FeNiSb in R3m, No. 160 | DFT-r2SCAN | lattice parameter a 4.085 Å | c-axis length 10.25 Å
KCl | PET-OMat-S+D3(BJ) (machine-learned potential) | volume 31 Å³/atom; vs experimental value: volume = 31.15 Å³/atom (diffraction)